Crystal; Space group; Case; experiment; Theory; Remark; Result
LaScTa2O8; C2; -3% biaxial strain in the (100) plane, other dimensions held; -; r2SCAN meta-GGA; without LO-TO splitting; top zone-centre optical mode 842 cm⁻¹
tin dioxide (SnO2); P6322; -; SnO2 (phase not stated): band gap = 3.6 eV (macroscopic bulk); HSE06 hybrid DFT; -; computed bandgap 3.94 eV
ZrV2C2; R-3m; -; -; vdW-DF-cx; -; average DOS within approximately ±0.2 eV of the Fermi level 0.443 states/eV per atom
LiNbSeO6; R3; on the lattice of LiNbTeO6; -; GLLB-SC; -; computed minimum direct band gap 3.002 eV
Ca2ScAg3; P4/mmm; -; -; HSEsol; -; volume 23.0 Å^3/atom
Pb4O2SBr2; C2/m; -; -; DFT (PBEsol); -; volume 24.9 Å^3/atom
stannite Cu2CdSnTe4; -; -; -; DFT (PBEsol); -; volume 29.4 Å^3/atom
carbon dioxide (CO2); C2; -3% biaxial strain in the (001) plane; CO2 (alpha-CO2 (cubic), Pa-3): highest zone-centre phonon = 2344 cm⁻¹ (film, 65 K, infrared transmission spectroscopy); r2SCAN meta-GGA; without LO-TO splitting; top zone-centre optical mode 1356 cm⁻¹
NiSn; P63/mmc; -; -; PBEsol+DMFT; -; "maximum PM-phase persistent d-shell moment 0.055 Bohr magnetons; maximum equal-time d-shell moment 0.970 Bohr magnetons; quasiparticle mass renormalization 1.207"
BaSrCrTaO6; F-43m; -; -; PBEsol+DMFT; not the ground state; "maximum PM-phase persistent d-shell moment 2.901 Bohr magnetons; maximum equal-time d-shell moment 3.049 Bohr magnetons"
ZnBiI; Cmcm; -; -; DFT-LDA; without LO-TO splitting; top zone-centre optical mode 199 cm⁻¹
Cd2AsP3; C2; -; -; DFT (PBEsol); -; "isotropic shear modulus μ (Hill approximation) 25.87 GPa; polycrystalline Young's modulus (Hill) 66.41 GPa; frequency of the highest optical mode at Γ in the computed cell 441.4 cm⁻¹; enthalpy of mixing ΔH_mix from the I4122 end members CdAs2 and CdP2 10.94 meV per atom; ν_VRH 0.283; longitudinal acoustic velocity (polycrystalline average) 4.200 km s⁻¹"
Pb2CdSnSe4; R3m; -; -; AM05; -; volume 27.0 Å^3/atom
Lu3SnC; Pm-3m; on the lattice of Sc3SnC; -; MS0; -; average DOS within approximately ±0.2 eV of the Fermi level 0.336 states/eV per atom
Cs3ReO4; I-42m; -; -; DFT (PBEsol); -; Debye temperature derived from elastic moduli 161.8 K
LaIrCuZn; R3m; -; -; DFT-LDA; -; "average DOS within approximately ±0.2 eV of the Fermi level 0.519 states/eV per atom; avg. Fermi velocity v_F 4.177 10⁵ m/s"
CrNb; Pm-3m; on the lattice of TiNb; -; mBEEF; -; "average DOS within approximately ±0.2 eV of the Fermi level 1.153 states/eV per atom; avg. Fermi velocity v_F 3.955 10⁵ m/s; spin polarization near E_F -77.71 %; largest on-site spin moment 1.915 Bohr magnetons"
Ga2In3N5; R3m; -; -; r2SCAN meta-GGA; -; formation enthalpy -0.23 eV/atom
PdAg5; Cmmm; +1.6% biaxial strain in the (100) plane; -; r2SCAN meta-GGA; -; volume 17.0 Å^3/atom
ScPtPdIn; F-43m; -1.2% biaxial strain in the (111) plane; -; mBEEF; -; "average DOS within approximately ±0.2 eV of the Fermi level 0.436 states/eV per atom; avg. Fermi velocity v_F 7.176 10⁵ m/s; E(ε) − E(0) 4.305 meV per atom; mean in-plane stress (negative in compression) -3.155 GPa"
L12 TiIr3; Pm-3m; +1% biaxial strain in the (001) plane; -; r2SCAN meta-GGA; -; lowest zone-center optical phonon frequency (negative if imaginary) 125.0 cm⁻¹
Zr2VIn; P4/mmm; on the lattice of Zr2TaIn; -; HSE06 hybrid DFT; doubtful; magnetic moment per atom 0.44 Bohr magnetons per atom
CdTi5; P-6m2; at 10 GPa; -; HSE06 hybrid DFT; -; lowest zone-center optical phonon frequency (negative if imaginary) 62.99 cm⁻¹
Sc3GaN; P63/mmc; -; -; SOGGA; -; average DOS within approximately ±0.2 eV of the Fermi level 0.880 states/eV per atom